First-principles data

Within SCAN, Pd6Ge2Si in P-6 (+1.5% biaxial strain in the (0001) plane, other dimensions held) is found to have an electronic DOS in a window of about ±0.2 eV centered on the Fermi energy of 0.213 states/eV per atom.

Pt₆Si₂Ge in No. 174 (sheared by +5.4% between the [0001] and [112̄0] axes) was studied in PBEsol, where its electronic DOS in a window of about ±0.2 eV centered on the Fermi energy equals 0.204 states/eV per atom, its E(ε) − E(0) equals 11.76 meV per atom and its shear stress equals 4.649 GPa.

Ag3Zn3Si2 in Pmm2 was studied in r2SCAN, where its electronic DOS in a window of about ±0.2 eV centered on the Fermi energy equals 0.294 states/eV per atom.

rocksalt SiC was studied in PBE, where its electronic DOS in a window of about ±0.2 eV centered on the Fermi energy equals 0.164 states/eV per atom, its average electron speed at the Fermi level equals 5.341 10⁵ m/s and its relative energy vs. the sphalerite-type polymorph equals 742.0 meV per atom.

Within PBE+SOC, NiMo₂ in No. 225 is found to have an electronic DOS in a window of about ±0.2 eV centered on the Fermi energy of 1.271 states/eV per atom and an average electron speed at the Fermi level of 3.587 10⁵ m/s.

Within optB88-vdW, TiTaC in No. 156 is found to have an electronic DOS in a window of about ±0.2 eV centered on the Fermi energy of 0.953 states/eV per atom and an average electron speed at the Fermi level of 2.721 10⁵ m/s.

Within PBE, Ga2NP in P3m1 (-3% biaxial strain in the (0001) plane) is found to have an electronic DOS in a window of about ±0.2 eV centered on the Fermi energy of 0.095 states/eV per atom, an E(ε) − E(0) of 20.68 meV per atom and an avg. in-plane stress (+ = tension) of -7.095 GPa.

Within LDA, AgAlO₂ in No. 107 (pressure: 8 GPa) is found to have an electronic DOS in a window of about ±0.2 eV centered on the Fermi energy of 0.217 states/eV per atom and an average electron speed at the Fermi level of 3.231 10⁵ m/s.

Within PBE, CsCl-type DyZn is found to have an electronic DOS in a window of about ±0.2 eV centered on the Fermi energy of 4.832 states/eV per atom, an average electron speed at the Fermi level of 0.823 10⁵ m/s, a degree of spin polarisation around EF of -79.67 % and a largest on-site spin moment of 4.553 μB.

Within PBE, CdGeN₂ in No. 160 is found to have an electronic DOS in a window of about ±0.2 eV centered on the Fermi energy of 0.131 states/eV per atom.

ErSb in No. 225 (with the lattice vectors of ErAs) was studied in WC (remark: doubtful: the run may have ended in a false, metastable or unconverged electronic or spin state), where its electronic DOS in a window of about ±0.2 eV centered on the Fermi energy equals 8.370 states/eV per atom, its average electron speed at the Fermi level equals 0.393 10⁵ m/s and its degree of spin polarisation around EF equals -95.23 %.

Within PBE, Al2NP in R-3m is found to have an electronic DOS in a window of about ±0.2 eV centered on the Fermi energy of 0.205 states/eV per atom, an average electron speed at the Fermi level of 8.161 10⁵ m/s, an arithmetic mean of the Voigt and Reuss shear moduli of 43.85 GPa, a Hill-averaged Young's modulus of 119.4 GPa, an elastic stiffness constant C11 of 185.4 GPa and an elastic stiffness constant C12 of 125.9 GPa.

VNF in Cmmm was studied in optB88-vdW (remark: not the ground state), where its electronic DOS in a window of about ±0.2 eV centered on the Fermi energy equals 0.372 states/eV per atom, its degree of spin polarisation around EF equals 55.69 % and its largest on-site spin moment equals 0.881 μB.

Within PBE, BaSrFeBiO₆ in No. 216 (remark: not the ground state; doubtful) is found to have an electronic DOS in a window of about ±0.2 eV centered on the Fermi energy of 0.073 states/eV per atom and a degree of spin polarisation around EF of -70.77 %.

CoNiGeSi in P21 was studied in r²SCAN+rVV10, where its electronic DOS in a window of about ±0.2 eV centered on the Fermi energy equals 0.441 states/eV per atom.

Within PW91, Ta3Sn in P63/mmc is found to have an electronic DOS in a window of about ±0.2 eV centered on the Fermi energy of 1.093 states/eV per atom.

LiLu₂Pt in No. 225 (with the lattice vectors of LiSc₂Pt) was studied in LDA, where its electronic DOS in a window of about ±0.2 eV centered on the Fermi energy equals 0.634 states/eV per atom and its average electron speed at the Fermi level equals 3.112 10⁵ m/s.

Within r2SCAN, Pb3Hg2Te5 in C2/m (remark: doubtful) is found to have an electronic DOS in a window of about ±0.2 eV centered on the Fermi energy of 0.216 states/eV per atom.

Within PBEsol, L12 MnPt₃ in No. 221 (pressure: 12 GPa) is found to have an electronic DOS in a window of about ±0.2 eV centered on the Fermi energy of 0.798 states/eV per atom, an average electron speed at the Fermi level of 4.126 10⁵ m/s, a degree of spin polarisation around EF of 33.74 %, a largest on-site spin moment of 3.606 μB, a Drude ħω_p (rms average over x, y and z) of 6.360 eV and an orientation-averaged ρλ product of 7.338 10⁻¹⁶ Ω m². Experimentally, MnPt3 (Cu3Au type, Pm-3m) at ambient pressure has an ordered moment of 3.64 μB (for Mn).

Within r2SCAN, rocksalt HfN is found to have an electronic DOS in a window of about ±0.2 eV centered on the Fermi energy of 0.293 states/eV per atom, an average electron speed at the Fermi level of 11.22 10⁵ m/s, an arithmetic mean of the Voigt and Reuss shear moduli of 168.6 GPa, a Hill-averaged Young's modulus of 424.1 GPa, an elastic stiffness constant C11 of 630.5 GPa and an elastic stiffness constant C12 of 123.0 GPa. When HfN (Fm-3m) is measured, the shear modulus is 141 GPa (isotropic average), the Young's modulus is 530 GPa (fcc), the C11 is 679 GPa (295 K, neutron scattering) and the C12 is 119 GPa (295 K, neutron scattering).

FePdNi₂ in No. 160 (-2% uniaxial strain parallel to [0001]) was studied in WC, where its electronic DOS in a window of about ±0.2 eV centered on the Fermi energy equals 1.256 states/eV per atom, its average electron speed at the Fermi level equals 2.492 10⁵ m/s, its degree of spin polarisation around EF equals -72.22 % and its largest on-site spin moment equals 2.836 μB.

Within PBE, Cu3Au-type ScPt₃ is found to have an electronic DOS in a window of about ±0.2 eV centered on the Fermi energy of 0.709 states/eV per atom, an arithmetic mean of the Voigt and Reuss shear moduli of 91.96 GPa, a Hill-averaged Young's modulus of 238.8 GPa, an elastic stiffness constant C11 of 286.4 GPa, an elastic stiffness constant C12 of 153.2 GPa and an elastic stiffness constant C44 of 114.1 GPa.

Li₄SnH₄ in No. 87 was studied in revPBE, where its electronic DOS in a window of about ±0.2 eV centered on the Fermi energy equals 0.153 states/eV per atom.

Within SCAN, MnRhAsBi in No. 156 is found to have an electronic DOS in a window of about ±0.2 eV centered on the Fermi energy of 0.343 states/eV per atom, an average electron speed at the Fermi level of 6.557 10⁵ m/s, a degree of spin polarisation around EF of 46.12 % and a largest on-site spin moment of 4.021 μB.